crystal  space group  system  experiment  theory  remark  result
threefold-coordinated F in 3 nm HfO$_{2}$ on 1.6 nm SiO$_{2}$ with a −0.2 V dipole  -  -  -  HSE06  -  BE 0.000 eV
Cu2HfBr6  R-3  -  -  HSE06  -  calculated E$_{g}$^dir 3.31 eV
KTh$_{2}$ZrAs$_{4}$  R$\bar{3}$m  -  -  r2SCAN  -  calculated E$_{gap}$ 0.00 eV
inverse spinel Mg2SnO4  Imma  -  -  r²SCAN+rVV10  -  E$_{ST}$ (hole) 0.80 eV; self-trapped hole (STH) level above E$_{v}$ 2.01 eV
hexagonal zinc sulfide  -  -  density = 4.09 g/cm³ (wurtzite 2H, X-ray density); ZnS (phase not stated): cohesive energy = 3.16 eV per atom  r2SCAN  -  mass density 4.13 g/cm^3; E$_{hull}$ (compound itself excluded from the hull) -244 meV atom⁻¹; E$_{coh}$ per atom 3.19 eV atom⁻¹
−1%-strained Al$_{26}$Ga$_{20}$B$_{2}$N$_{48}$ containing Sn as an impurity  -  -  -  HSE (32% exact exchange) with Kumagai-Oba charge correction  -  (+/−) CTL depth 0.221 eV; U value of the defect 0.190 eV
L12 Pt$_{3}$Sn  Pm$\bar{3}$m  (111) surface  -  RPBE  -  H adsorption energy (RPBE) -0.53 eV; S adsorption energy (RPBE) -1.14 eV; RPBE adsorption energy difference E$_{ads}$(H) − E$_{ads}$(S) 0.61 eV
NC–Si–CH2–Si–NH2 dimers at −1.35% strain  -  -  -  PBE  -  strain and steric energy penalty 0.64 eV per dimer; electron removal energy 5.67 eV
Ni6Sn2GeSi  P-6m2  -  -  PBEsol  -  formation energy from the elements -0.39 eV atom⁻¹
LiMgPtSn  F-43m  -  -  r²SCAN+rVV10  -  mass density 8.67 g/cm^3; E$_{hull}$ (compound itself excluded from the hull) -47 meV atom⁻¹; E$_{coh}$ per atom 3.96 eV atom⁻¹; density of states at the Fermi energy 0.26 per eV per atom
Pt$_{2}$NiGa  P4/mmm  no spin  -  r2SCAN  -  formation energy from the elements -0.45 eV atom⁻¹
LaHfTa5Mo3  P4/nmm  -  -  r2SCAN  -  E$_{hull}$ (compound itself excluded from the hull) 46 meV atom⁻¹; density of states at the Fermi energy 0.93 per eV per atom
bismuth arsenate  I4$_{1}$/amd  -  -  G0W0 from r²SCAN, before the exciton  -  one-shot GW bandgap before subtracting the exciton binding energy 5.58 eV
SnBiAsTe  F$\bar{4}$3m  -  -  r²SCAN+rVV10  -  V/N 28.8 Å3/atom
M-LiTa$_{3}$O$_{8}$  -  -  volume = 11.41 Å³/atom (diffraction)  r2SCAN  -  V/N 11.5 Å3/atom
YCuPb  F$\bar{4}$3m  -  -  r2SCAN  -  net spin moment 0.00 μB/atom
RbZr$_{4}$N$_{5}$  R$\bar{3}$m  (0001) surface, another cut  -  r²SCAN+rVV10  -  surface energy per unit area 1.45 J/m2
Sc$_{2}$W$_{3}$N$_{6}$  P6$_{3}$/mcm  -  -  r2SCAN  -  mass density 10.15 g/cm^3; E$_{coh}$ per atom 6.83 eV atom⁻¹
Y$_{2}$Ni$_{2}$Br  P6$_{3}$/mmc  -  -  PBEsol  -  mass density 5.92 g/cm^3; density of states at the Fermi energy 0.83 per eV per atom
hcp Ag  P63/mmc  -  Ag (Fm-3m): density = 10.5 g/cm³ (pure), cohesive energy = 3 eV per atom (sublimation energy)  r2SCAN  -  mass density 10.34 g/cm^3; E$_{hull}$ (compound itself excluded from the hull) 4 meV atom⁻¹; E$_{coh}$ per atom 2.87 eV atom⁻¹; density of states at the Fermi energy 0.27 per eV per atom
InAlSiSe$_{4}$  I222  -  -  DD-RSH-CAM  -  calculated band gap energy E$_{g}$ from DD-RSH-CAM 3.37 eV
NiAs-type scandium monotelluride  -  -  -  r²SCAN+rVV10  -  formation energy from the elements -1.36 eV atom⁻¹
beta-strontium cyanamide  -  -  -  HSE06  -  calculated E$_{gap}$ 4.43 eV
Cs$_{3}$WO$_{4}$F  I4/mcm  -  -  r2SCAN  -  formation energy from the elements -2.49 eV atom⁻¹
DyMgCo3Ni  R3m  -  -  r2SCAN  -  mass density 8.22 g/cm^3; E$_{hull}$ (compound itself excluded from the hull) 4 meV atom⁻¹; density of states at the Fermi energy 0.78 per eV per atom
Li$_{2}$Ce$_{4}$N$_{4}$S$_{3}$  R3m  species: H2O  -  r²SCAN+rVV10  -  exothermicity of the H$_{2}$O uptake reaction 2.02 eV per molecule; relative mass taken up as H$_{2}$O in the first step 5.0 %
100 nm Ge layer doped with 1×10²⁰ cm⁻³ P on a substrate doped with 1×10¹⁷ cm⁻³ Ga after annealing at 680 °C for 825 s  -  -  -  r²SCAN solubilities by mass action, with pair-diffusion equations  -  active dopant concentration at the surface 4.13 10¹⁹ cm⁻³
RePt  Pmma  -  -  PBE  -  mass density 21.00 g/cm^3; E$_{hull}$ (compound itself excluded from the hull) 99 meV atom⁻¹; E$_{coh}$ per atom 6.75 eV atom⁻¹; density of states at the Fermi energy 0.90 per eV per atom
RhSiTe  P-3m1  -  -  r²SCAN+D4  -  formation energy from the elements -0.19 eV atom⁻¹
Mn$_{7}$Al$_{10}$Pb$_{2}$  P4/nmm  -  -  r2SCAN  the magnetic order is undecided  maximum local moment m$_{max}$ 3.14 μB; magnetization 0.00 T; abs((N_↑ − N_↓)/(N_↑ + N_↓)) at E$_{F}$ 0.0 %; energy change from FM to the most stable non-FM ordering -32 meV per magnetic atom
AcPtP  P$\bar{6}$m2  -  -  r2SCAN  -  formation energy from the elements -1.48 eV atom⁻¹
Pt$_{3}$P$_{2}$  R$\bar{3}$m  -  -  r2SCAN  -  V/N 17.5 Å3/atom